Calculated properties

Task: estimate the MACE-MPA-0 (machine-learned potential) result for trigonal In₂PAs in P3m1 (remark: without LO-TO splitting).
Answer: ω_max(Γ) 323 cm-1

Q: What does PET-MAD-S 1.6 (machine-learned potential) give for orthorhombic AlInGa₂As₃Sb in Amm2 (remark: without LO-TO splitting)?
A: The ω_max(Γ) is 321 cm-1.

Task: estimate the GGA-PBEsol result for monoclinic PbHg₂TeSSe in P2₁ (remark: without LO-TO splitting).
Answer: ω_max(Γ) 268 cm-1

Task: estimate the GGA-PBEsol result for chalcopyrite-type ZnGeP₂ (biaxial ε_∥ = -0.5%, (001) plane) (remark: without LO-TO splitting).
Answer: ω_max(Γ) 389 cm-1
Experiment gives unstrained ZnGeP2 (I-42d) a highest zone-centre phonon of 399 cm⁻¹ (optical phonon spectroscopy).

Task: estimate the MACE-MPA-0 (machine-learned potential) result for monoclinic AuGeAs₂ in C2/m (biaxial ε_∥ = +1%, (100) plane) (remark: without LO-TO splitting).
Answer: ω_max(Γ) 216 cm-1

Q: What does r²SCAN give for CsCl-type CoSi in Pm3̄m (-2.25% biaxial (001) strain at constant perpendicular cell length) (remark: without LO-TO splitting)?
A: The ω_max(Γ) is 328 cm-1.
Measurements on unstrained CoSi (B20 cubic, P213) find a highest zone-centre phonon of 423.4 cm⁻¹ (single crystal, 40 K, inelastic neutron scattering).

Q: What does MEAM (force field) give for Ti3Pt in Pm-3n (at 1.5 GPa) (remark: without LO-TO splitting)?
A: The ω_max(Γ) is 376 cm-1.

Task: estimate the N12 result for rhombohedral AuAgCl₆ in R3̄ (-1.5% biaxial (0001) strain at constant perpendicular cell length) (remark: without LO-TO splitting).
Answer: ω_max(Γ) 301 cm-1